Simulation summary

When unstrained CaAgAs (P-62m) is measured, the volume is 21.32 Å³/atom (diffraction). According to PBE+D3(BJ), hexagonal CaAgAs [P6̄2m] (ε_biax = -0.8% in the (0001) plane) has an average volume per atom of 20.6 Å^3/atom.